When manganese(II) aluminate spinel is calculated with r2SCAN0, the calculated energy gap is 6.0 eV. When cubic vanadium(III) nitride is calculated with HSE06+D3, the calculated energy gap is 1.2 eV. Experimentally, it has a band gap of 0 eV (NaCl type, a metal, no gap). We ran DD-r2SCANH with spin-orbit coupling on Ag5SbS4 in Cmc21 (on the r2SCAN structure) and found that its calculated energy gap is 1.6 eV. As measured, it has a band gap of 1.6 eV (stephanite). When wurtzite cadmium monosulfide is calculated with HSE06 hybrid DFT, the calculated energy gap is 2.2 eV. In the lab, it shows a band gap of 2.4 eV (greenockite). We ran HSE06 with spin-orbit coupling on dirhodium trioxide (Rh₂O₃) in R-3c (structure relaxed at the r²SCAN level) and found that its calculated energy gap is 2.5 eV. Experiment gives Rh2O3 (R-3c) an optical gap of 1.22 eV (Rh2O3-I, corundum, indirect, weak transition near 830 nm, reflectance). We ran DFT-LDA on Cs₂ZnGe₃Se₈ in P2₁2₁2₁ and found that its calculated energy gap is 1.1 eV. In the lab, Cs2ZnGe3Se8 (P212121) shows a band gap of 2.31 eV (orthorhombic). We ran HSE06+D3 on ferruccite (NaBF4) in Cmcm and found that its calculated energy gap is 10.5 eV. When CsSbS₂ in P2₁/c (structure relaxed with r2SCAN+rVV10) is calculated with HISS, the calculated energy gap is 3.0 eV. When Ga₄SnS₇ in Pc (structure relaxed at the r²SCAN level) is calculated with QSGW with the vertex, the calculated energy gap is 4.0 eV. In the lab, Ga4SnS7 (Pc) shows a band gap of 3.1 eV. We ran HSE06+D3 on Ba₂EuSbO₆ in Fm-3m and found that its calculated energy gap is 3.7 eV. When RbTbSe₂ in R-3m (structure relaxed with r2SCAN+rVV10) is calculated with HSE06 hybrid DFT (remark: 4f levels left out), the calculated energy gap is 2.7 eV. When epsilon-tellurium(IV) iodide (structure relaxed with r2SCAN+rVV10) is calculated with r2SCANh, the calculated energy gap is 2.3 eV. We ran CAM-B3LYP on HgIn2S4 in Fd-3m (on the r2SCAN structure) and found that its calculated energy gap is 3.9 eV. When it is measured, the band gap is 2.0 eV (spinel, 300 K, direct, optical). We ran rev-vdW-DF2 on perovskite potassium zinc trifluoride and found that its calculated energy gap is 3.8 eV. We ran B3LYP on Ba₂ZnSi₂O₇ in C2/c and found that its calculated energy gap is 6.1 eV. We ran AM05 on TlCuSe₂ in I-42d and found that its calculated energy gap is 0.0 eV. When TlTaS₃ in Pnma (structure relaxed at the r²SCAN level) is calculated with B3LYP, the calculated energy gap is 1.6 eV. As measured, it has an optical gap of 0.78 eV (at an unstated temperature). We ran DD-RSH-CAM with spin-orbit coupling on β-GeS2 in P21/c (on the r2SCAN+rVV10 structure) and found that its calculated energy gap is 4.4 eV. Experiment gives GeS2 (phase not stated) a band gap of 3.4 eV. We ran DFT (PBEsol) on chromium dichloride (CrCl₂) in Pnnm and found that its calculated energy gap is 0.8 eV. We ran revPBE+D3 on P-phase sodium metaniobate in Pbcm and found that its calculated energy gap is 2.5 eV. Experiment gives it a band gap of 3.28 eV (approximate). We ran LAK on Cr2SiO4 in Fddd and found that its calculated energy gap is 2.7 eV. When cadmium tin diphosphide chalcopyrite is calculated with vdW-DF2, the calculated energy gap is 0.0 eV. In the lab, it shows a band gap of 1.17 eV. When CsErZnSe₃ in Cmcm (structure relaxed with r2SCAN+rVV10) is calculated with B3LYP (remark: 4f levels left out), the calculated energy gap is 3.5 eV. As measured, it has an optical gap of 2.56 eV (for the face normal to the 10.9 Å axis, at an unstated temperature, by optical absorption, on a single crystal). We ran HSE06 with spin-orbit coupling on Pb₂VO₂(SeO₃)₂Cl in P2₁ (structure relaxed at the r²SCAN level) and found that its calculated energy gap is 2.5 eV. In experiments on Pb2VO2(SeO3)2Cl (monoclinic), the band gap is 2.41 eV. We ran HSE06 hybrid DFT on DyGG (Dy₃Ga₅O₁₂) in Ia-3d (remark: 4f levels left out) and found that its calculated energy gap is 5.3 eV. When cadmium tetraphosphide (CdP₄) in P2₁/c (structure relaxed at the r²SCAN level) is calculated with DD-RSH-CAM with spin-orbit coupling, the calculated energy gap is 1.0 eV. Measurements on CdP4 (P21/c) find a band gap of 0.91 eV. We ran QSGW with the vertex on erlichmanite (osmium(IV) sulfide) (structure relaxed at the r²SCAN level) and found that its calculated energy gap is 0.9 eV. As measured, it has an optical gap of 2.0 eV (pyrite, polycrystal). When monoclinic bismuth sesquioxide (structure relaxed at the r²SCAN level) is calculated with HSE06 hybrid DFT, the calculated energy gap is 3.4 eV. As measured, it has a band gap of 2.85 eV (α, monoclinic). We ran PBEsol-1/2 on CaZn2P2 in P-3m1 (on the r2SCAN structure) and found that its calculated energy gap is 1.9 eV. When KCu₄AsS₄ in P2₁ (structure relaxed at the r²SCAN level) is calculated with HSE06 hybrid DFT, the calculated energy gap is 2.3 eV. We ran vdW-DF-cx on alpha-antimony sesquioxide and found that its calculated energy gap is 3.0 eV. In experiments on Sb2O3 (Fd-3m), the band gap is 4.2 eV (senarmontite). When rutile tin(IV) oxide in P4₂/mnm (structure relaxed at the r²SCAN level) is calculated with HSE06, changed by as much as spin-orbit coupling changes the semilocal one, the calculated energy gap is 2.9 eV. In the lab, SnO2 (P42/mnm) shows a band gap of 3.5 eV (approximate).